Simulation summary

## face-centered cubic platinum, (001) surface plane, film 3.9 angstroms in thickness
DFT-PBEsol results
remark: doubtful: it includes the strain energy of another functional's geometry
surface energy: 2.24 J/m2
measured: Pt (Fm-3m): mean surface energy = 2.49 J/m² (by extrapolating the liquid's surface tension to 0 K)

## ordered Cd0.5Zn0.5S in R3m, (11-20) surface plane, film 6.0 angstroms in thickness
PBE+D3(BJ) results
surface energy: 0.65 J/m2